- CdMg2Se2Te4Zn3 in C2: SCAN (remark: doubtful: it includes the strain energy of another functional's geometry) energy of formation -0.74 eV per atom
- GeMnRhTi in F-43m, +0.8% biaxial strain in the (001) plane: DFT-HSE06 volume 13.2 Å³ per atom
- Au3Te4V in P-43m: DFT-PBEsol elastic constant C44 14.15 GPa, Poisson's ratio (Hill average) 0.286, longitudinal speed of sound in a polycrystal 2.423 km/s, transverse speed of sound in a polycrystal 1.327 km/s, elastic Debye temperature 143.1 K
- copper germanium telluride in Imm2, +1% biaxial strain in the (010) plane: r²SCAN-L density of states within about 0.2 eV of the Fermi level 0.188 states/eV per atom
- FrI2K in R-3m, -1.5% biaxial strain in the (0001) plane: BEEF-vdW volume 55.3 Å³ per atom
- MgTiO3 in Cmc21: DFT-PBEsol (remark: doubtful: two programs disagree under PBEsol) static permittivity 335.4 [expt.: MgTiO3 (R-3): static permittivity = 17]
- HfThCl8 in I-4m2, +1.5% biaxial strain in the (110) plane: PET-OMat-S (machine-learned potential) energy relative to the unstrained cell 1.606 meV/atom, mean in-plane stress, positive in tension 0.637 GPa
- Zn2Ga2Sn2BiSb5 in C2: DFT-r2SCAN volume 31.2 Å³ per atom
- Cd4SeTe4Zn in I-4m2: DFT (LDA) calculated smallest direct gap 0.657 eV
- Ca4N2Se in Cmcm: PET-OMat-S (machine-learned potential) bulk modulus 62 GPa
- Ca2H2Se in I4/mmm: DFT-PBEsol (remark: doubtful) mean electron mass 0.44 electron masses
- Mg4Se3Te in P-43m: DFT-PBEsol mean electron mass 0.21 electron masses
- MnMo2Re in F-43m: DFT-r2SCAN (remark: not the ground state; doubtful) lowest optical phonon at the zone centre (negative if imaginary) 168.2 cm⁻¹
- B2BaIr2 in Fddd: rMS-RPBEl energy of formation -0.43 eV per atom
- CuGa2LiS2Se2 in C2, +2.4% biaxial strain in the (010) plane: DFT-PBEsol energy relative to the unstrained cell 4.856 meV/atom, mean in-plane stress, positive in tension 1.548 GPa
- BaC4CaN4S4 in C2: SCAN (remark: doubtful: it includes the strain energy of another functional's geometry) energy of formation -0.60 eV per atom
- LuO2SSc in P4mm: DFT-PBEsol lowest optical phonon at the zone centre (negative if imaginary) 120.2 cm⁻¹, mean electronic relative permittivity 5.126, mean lattice thermal conductivity at 300 K 8.940 W/(m K), lattice thermal conductivity across the c axis at 300 K 9.965 W/(m K), mean lattice thermal conductivity at 300 K with a single isotope of each element 8.953 W/(m K), long-wavelength refractive index (mean over directions) 2.264
- Fe2La2O3S2 in I4/mmm: DFT-HSE06 largest spin moment on one atom 3.498 μB [expt.: ordered moment = 3.3 μB (anti-Sr2MnO2Mn2Sb2 type, tetragonal, for Fe, 1.8 K, neutron powder diffraction)]
- ScSrTe4Y in P2/m: DD-RSH-CAM calculated band gap 1.49 eV
- Bi3S3ScTe3 in Pm: PBEsol0 calculated band gap 2.01 eV
- AgCuN2O2Pb2 in Pm: DFT-r2SCAN energy of formation 0.14 eV per atom
- Rb2TiCl4Br2 in I4/mmm, +2.4% biaxial strain in the (001) plane, other dimensions held: DFT-r2SCAN energy relative to the unstrained cell 3.071 meV/atom, mean in-plane stress, positive in tension 0.645 GPa
- Cu2V3 in I4/mmm: HSE12s density of states within about 0.2 eV of the Fermi level 0.539 states/eV per atom
- Al3PSb2 in I-4m2, +1% biaxial strain in the (110) plane: DFT-r2SCAN energy relative to the unstrained cell 1.642 meV/atom, mean in-plane stress, positive in tension 0.991 GPa